| compound | symmetry | case | theory | remark | result | measured |
|---|---|---|---|---|---|---|
| ScHfGa4 | F-43m, No. 216 | - | GGA-PBEsol | - | Poisson's ratio (Hill average) 0.225; longitudinal speed of sound in a polycrystal 5.013 km/s; transverse speed of sound in a polycrystal 2.986 km/s; elastic Debye temperature 386.0 K | - |
| MgHg5S6 | R32, No. 155 | - | PBE0 | - | calculated band gap 1.66 eV | - |
| Pd4Ni | R-3m, No. 166 | alternating spin-up and spin-down (0001) planes | r²SCAN | - | density 11.24 g/cm³; mean distance to the nearest neighbour 2.641 Å | - |
| CrRu8 | I4/mmm, No. 139 | - | r²SCAN | - | density of states within about 0.2 eV of the Fermi level 1.142 states/eV per atom | - |
| Al2Ga2N2PAs | Cm, No. 8 | - | GGA-PBEsol | - | volume 15.5 Å³ per atom | - |
| CaGaPb | P63/mmc, No. 194 | - | SevenNet-l3i5 (machine-learned potential) | - | volume 27.4 Å³ per atom | - |
| Hf3Si3N8 | C2 | - | HSE | - | mean distance from the Hf site to its 4 nearest neighbours 2.072 Å | - |
| C2H4N2S2 | P21/c, No. 14 | - | rVV10 | - | mean electron effective mass 1.17 electron masses | - |
| V2AlC MAX phase | P63/mmc | -2.4% biaxial strain in the (11-20) plane | vdW-DF2 | - | calculated band gap 0.00 eV | unstrained V2AlC (MAX phase, P63/mmc): band gap 0 eV (a metal, no gap) |
| Pd6AuAg | P4/mmm, No. 123 | - | r²SCAN | - | volume 15.5 Å³ per atom | - |
| Nb5Te4 | I4/m, No. 87 | (001) biaxial strain, ε = +0.5% | GGA-PBEsol | - | volume 21.4 Å³ per atom | unstrained Nb5Te4 (I4/m): volume 21.63 Å³/atom (diffraction) |
| Ti4O5 | I4/m, No. 87 | (001) biaxial strain, ε = +1% | GFN1-xTB (tight binding) | - | density of states within about 0.2 eV of the Fermi level 2.288 states/eV per atom; energy relative to the unstrained cell 0.954 meV/atom; mean in-plane stress, positive in tension 0.970 GPa | - |
| Co2NiGa | P4/mmm, No. 123 | with the lattice vectors of Pt2NiGa | WC | - | net magnetic moment 0.79 μB per atom | - |
| Zr2VS4Te2 | Cm, No. 8 | [010], [001] shear strain component = +4.5% | rev-vdW-DF2 | - | net magnetic moment 0.14 μB per atom | - |
| cubic perovskite KTaO3 | - | biaxially strained by +1% in the (110) plane, cell otherwise fixed | HSE | - | mean electron effective mass 0.41 electron masses | unstrained KTaO3 (perovskite, Pm-3m): electron mass 0.8 m_e (density-of-states, Seebeck coefficient) |
| Zr2PdZn | Fm-3m, No. 225 | - | PET-MAD-S 1.6 (machine-learned potential) | without LO-TO splitting | highest zone-center phonon frequency 180 cm⁻¹ | - |